Calculated properties

According to PBEsol, Zn3CuPt4 (I4/mmm, no. 139) (+3% biaxial strain in the (110) plane) has an atomic volume of 14.3 Å³/atom.
According to PET-OMat-S (machine-learned potential), ZrTiNi2Au2Al2 (P3m1) has an elastic stiffness coefficient c44 of 51.81 GPa, a Poisson's ratio (Voigt–Reuss–Hill average) of 0.329, a longitudinal wave velocity of the polycrystalline aggregate of 4.810 km s⁻¹, a vt (polycrystal) of 2.429 km s⁻¹ and an elastic-constant Debye temperature TD of 320.8 K.
According to r²SCAN+rVV10, ordered Ti5Ta0.5Nb0.5 (C2/m, no. 12) has a DOS within ~0.4 eV of EF of 1.442 states/eV per atom.
According to r2SCAN, CdZn3SnO6 (R3m) (+6.75% shear strain between [1-100] and [0001]) has a strain energy per atom of 5.947 meV atom⁻¹ and a shearing stress of 2.327 GPa.
According to PBEsol+D3(BJ), C6Cl4S4 (P2_1/c, no. 14) has a computed Eg of 0.95 eV.
According to r2SCAN, Cu7Ge (Fm-3m, no. 225) has a bulk modulus B of 152 GPa.
At the MN12-SX level, CoLiNa2H6 (Fm-3m, no. 225) shows a computed direct band gap of 5.353 eV.
According to r2SCAN, PtCo3 (P-6m2, no. 187) has a net spin moment of 1.46 μB per atom.
When NiO (Fm-3m) is measured, the highest zone-centre phonon is 399 cm⁻¹ (at room temperature, by infrared reflectivity, on a single crystal). According to PBEsol, NiO (Fm-3m) (+1.6% biaxial strain in the (001) plane, other dimensions held) (remark: not the ground state; doubtful; without LO-TO splitting) has a highest optical phonon frequency at Γ of 320 cm⁻¹.
In experiments on Al3Ta (I4/mmm), the formation enthalpy is -95.3 kJ/mol (298 K, Knudsen effusion mass spectrometry). At the MACE-MPA-0 (machine-learned potential) level, Al3Ta (Fm-3m, no. 225) shows a ΔHf of 0.28 eV/atom.
At the PET-OMat-S (machine-learned potential) level, CrP2 (P6_3/mmc, no. 194) shows a bulk modulus B of 127 GPa.
At the mBJ level, Ti2Sc2O7 (Fd-3m, no. 227) (at 4 GPa) shows a computed direct band gap of 3.643 eV.